DFT results

With HSE06 hybrid DFT, we obtain for AgAlTiSe4 (I-4) (on the lattice of AgAlSnSe4) a calculated smallest valence-to-conduction band gap at the same k-point of 2.350 eV and a hole eff. mass (directional harmonic avg.) of 1.116 m_e. As measured, unstrained O6V2Zn (C2/m) has a smallest direct gap of 2.6 eV (powder, diffuse reflectance). With r²SCAN0, we obtain for brannerite-type O6V2Zn (C2/m, #12) (+3% isotropic strain within the (010) plane) a calculated smallest valence-to-conduction band gap at the same k-point of 4.796 eV. With ωB97X, we obtain for Mg2Hg2SSe3 (P3m1) a calculated smallest valence-to-conduction band gap at the same k-point of 5.265 eV. Calculations on orthorhombic Se3SrZr (Pnma, #62) (uniaxial strain ∥ [001]: +1%, transverse dimensions constant) with HSE12s yield a calculated smallest valence-to-conduction band gap at the same k-point of 0.889 eV.